Computed values

Zn6WO8 (space group Fm-3m, cubic), at 4 GPa / HSE03 / calculated band gap E_g: 0.00 eV
Mg5Zn2O7 (space group C2/m, monoclinic) / r²SCAN / minimum first-shell distance around O: 2.091 Å / longest O bond length in the first coordination shell: 2.157 Å
K2TaNbO6 (space group Pm, monoclinic) / GGA-PBEsol / lattice parameter a: 3.993 Å / cell parameter along the b axis: 7.955 Å / unit-cell parameter c: 4.008 Å / D_calc: 5.844 g/cm^3 / nearest-neighbor distance averaged over all atoms: 2.104 Å / conventional unit cell angle β: 90.07 degrees
MoVS3Te, sheet, +1.2% biaxial strain in its plane / GGA-PBEsol / DOS within ~0.2 eV of E_F: 0.605 states/eV per atom / maximum site-projected spin moment: 0.000 μB / strain energy: 2.770 meV atom⁻¹ / average in-plane stress σ_2D (+ tensile, − compressive): 1.376 N/m
SnSi2C3 (space group I-4m2, tetragonal) / revPBE / average electron effective mass: 0.30 m_0
CdSe (space group P63/mmc) / PBE+D3(BJ) / D_calc: 6.937 g/cm^3 / nearest-neighbor distance averaged over all atoms: 2.840 Å / lattice parameter a: 3.996 Å / unit-cell parameter c: 6.625 Å / shortest distance between cadmium and a neighbouring atom: 2.840 Å [expt.: CdSe (cadmoselite (β), P63mc): density = 5.6 g/cm³]
Ge3Si3N8 (space group P-6), +1.5% biaxial strain in the (0001) plane / GGA-PBEsol (remark: doubtful) / hole effective mass m_h* harmonically averaged over directions: 2.400 m_0 / strain energy: 7.138 meV atom⁻¹
NaPSe2 (space group C2/m) / GGA-PBE (remark: doubtful) / average electron effective mass: 0.52 m_0
Ni2Cu3Al3 (space group P-6m2, hexagonal) / r²SCAN / calculated band gap E_g: 0.00 eV
Co3NiSi8 (space group Pmmm, orthorhombic), +3% biaxial strain in (001), no Poisson relaxation / PET-OMAD-S (machine-learned potential) / strain energy: 26.56 meV atom⁻¹ / mean in-plane stress σ_∥ (positive = tensile): 10.02 GPa
GaAlPSb (space group P3m1, trigonal) / PET-OMat-S (machine-learned potential) / formation enthalpy: -0.28 eV/atom
BaPd2PAs (space group P4mm, tetragonal) / GGA-PBEsol / DOS within ~0.2 eV of E_F: 0.396 states/eV per atom
Sn2STe, nanosheet, biaxially strained in plane by +2% / HSE06@PBE / calculated smallest direct gap: 0.962 eV
ZrSe2 (zirconium diselenide), nanosheet, cell parameters taken from SnSe2 / GGA-PBEsol / E_vac − E_VBM: 5.68 eV
FeCo2 (space group C2/m, monoclinic), uniaxial [001] strain of -1.5% / GGA-PBEsol / lattice parameter a: 10.93 Å / cell parameter along the b axis: 2.463 Å / unit-cell parameter c: 4.853 Å / D_calc: 9.067 g/cm^3 / nearest-neighbor distance averaged over all atoms: 2.402 Å / minimum first-shell distance around Co: 2.372 Å
In2PAs (space group Pmn2_1, orthorhombic) / r²SCAN / lattice parameter a: 4.239 Å / cell parameter along the b axis: 7.342 Å / unit-cell parameter c: 6.958 Å / D_calc: 5.145 g/cm^3 / nearest-neighbor distance averaged over all atoms: 2.579 Å / minimum first-shell distance around In: 2.558 Å
PbAl2ZrO6 (space group P4/mmm, tetragonal) / GGA-PBEsol / atomic volume: 10.1 Å³ per atom
Sb2AlP3 (space group P-6m2) / WC / atomic volume: 25.1 Å³ per atom
GaP (gallium phosphide), at 3 GPa / GLLB-SC / average electron effective mass: 0.31 m_0 [expt.: GaP (F-43m): electron mass = 0.25 m_e (n-type, cyclotron mass, B along [100], pulsed-field cyclotron resonance)]
Co2InSb (space group P21) / PET-OMat-S (machine-learned potential) / formation enthalpy: 0.22 eV/atom
rock salt vanadium carbide, at 3 GPa / GGA-PBEsol / bulk modulus B: 338 GPa
TaNbCN (space group Cm, monoclinic), uniaxial [010] strain of -1.2% / GGA-PBEsol / atomic volume: 10.6 Å³ per atom
Li2CuNbO4 (space group P-6m2) / AM05 / calculated band gap E_g: 0.00 eV
Rh2O3(II)-type alumina / PET-OMat-S+D3(BJ) (machine-learned potential) / atomic volume: 8.4 Å³ per atom [expt.: Al2O3 (R-3c): volume = 8.50 Å³/atom (diffraction)]